TiW2NbSi4 (Pmm2)
functional: WC
remark: doubtful: it includes the strain energy of another functional's geometry
enthalpy of formation: -0.28 eV/atom

wurtzite InN (P63mc, #186)
functional: GGA-PBEsol
enthalpy of formation: -0.02 eV/atom
measured: formation enthalpy = -4.2 kcal/mol (298 K)

Fe7Ni (C2/m, #12)
functional: PET-OMat-S (machine-learned potential)
enthalpy of formation: 0.00 eV/atom

CoFe (Cmmm, #65)
functional: DFT-LDA
enthalpy of formation: 0.06 eV/atom

GeFe4O7 (P3, #143)
functional: PBE+U
enthalpy of formation: -1.69 eV/atom

Y2Au2MgSn (P3m1, #156)
functional: GGA-PBE
enthalpy of formation: -0.69 eV/atom

Sr2Pd2Mg (C2/c, #15)
functional: rev-vdW-DF2
remark: doubtful: it includes the strain energy of another functional's geometry
enthalpy of formation: -0.53 eV/atom

PtCu3 (R-3m, #166)
functional: DFT-LDA
enthalpy of formation: -0.04 eV/atom
measured: PtCu3 (Pm-3m): formation enthalpy = -43.19 kJ/mol (powder, direct synthesis calorimetry)

TiSiO4 (F-43m, #216)
functional: AM05
enthalpy of formation: -2.82 eV/atom

Cr2Nb2C3Si (P3m1)
functional: DFT-LDA
enthalpy of formation: -0.26 eV/atom

ordered InSe0.75S0.25 (P3m1, #156)
functional: PBE+D3(BJ)
enthalpy of formation: -0.50 eV/atom

SiPdGe (P4/nmm, #129)
functional: GGA-PBE
enthalpy of formation: -0.09 eV/atom

TaSi4C5 (R3m, #160)
functional: DFT-LDA
enthalpy of formation: -0.09 eV/atom

In6SiS (P-6m2, #187)
functional: MACE-MPA-0 (machine-learned potential)
enthalpy of formation: 0.12 eV/atom

Cr6C5 (C2/m, #12)
functional: PET-OMat-S (machine-learned potential)
enthalpy of formation: -0.05 eV/atom

Nb5As6 (P63/mcm, #193)
functional: PET-OMat-S (machine-learned potential)
enthalpy of formation: -0.36 eV/atom

Nb2WCrN2 (P4mm, #99)
functional: r²SCAN
enthalpy of formation: -0.84 eV/atom

3R-WSe2
functional: DFT-LDA
remark: doubtful: it includes the strain energy of another functional's geometry
enthalpy of formation: -0.54 eV/atom
measured: WSe2 (P63/mmc): formation enthalpy = -185.3 kJ/mol, or -0.6402 eV/atom (298 K)

ordered Mg0.25Cd0.5Zn0.25S (P3m1, #156), P3m1 ordering, 10% unlike pairs
functional: GGA-PBEsol
enthalpy of formation: -0.86 eV/atom

FeMnO2 (C2/m)
functional: GGA-PBE
remark: doubtful: it includes the strain energy of another functional's geometry
enthalpy of formation: -1.04 eV/atom

Tl2NiVO4 (Imma)
functional: PBE+U
enthalpy of formation: -1.24 eV/atom

Cs2FCl (R-3m, #166)
functional: GGA-PBE
enthalpy of formation: -2.30 eV/atom

PbSiGe2 (P1, #1), P1 ordering, 58% unlike pairs
functional: PET-OMat-S (machine-learned potential)
enthalpy of formation: 0.21 eV/atom

ZrTiN (Pmn21, #31)
functional: GGA-PBE
remark: doubtful: it includes the strain energy of another functional's geometry
enthalpy of formation: -1.24 eV/atom

Ca2ZnP2 (I4/mmm, #139)
functional: PBEsol+D3(BJ)
enthalpy of formation: -0.78 eV/atom

ordered Sn0.5Ge0.5 (P63mc, #186)
functional: GGA-PBEsol
enthalpy of formation: 0.04 eV/atom

Zr2Ge2PI (P4mm, #99)
functional: r²SCAN
remark: doubtful: it includes the strain energy of another functional's geometry
enthalpy of formation: -0.76 eV/atom

ordered InP0.25As0.75 (Pmm2, #25)
functional: PET-MAD-S 1.6 (machine-learned potential)
enthalpy of formation: -0.38 eV/atom

PtNi3Al4 (P4/mmm, #123)
functional: r²SCAN
enthalpy of formation: -0.76 eV/atom

Nb2S5 (I4/mmm, #139)
functional: SCAN
remark: doubtful: it includes the strain energy of another functional's geometry
enthalpy of formation: -0.59 eV/atom

ordered Mg0.75Hg0.25Te (R3m, #160)
functional: GGA-PBE
enthalpy of formation: -0.69 eV/atom

TeSe (P63mc, #186)
functional: revTPSS
remark: doubtful: it includes the strain energy of another functional's geometry
enthalpy of formation: 0.34 eV/atom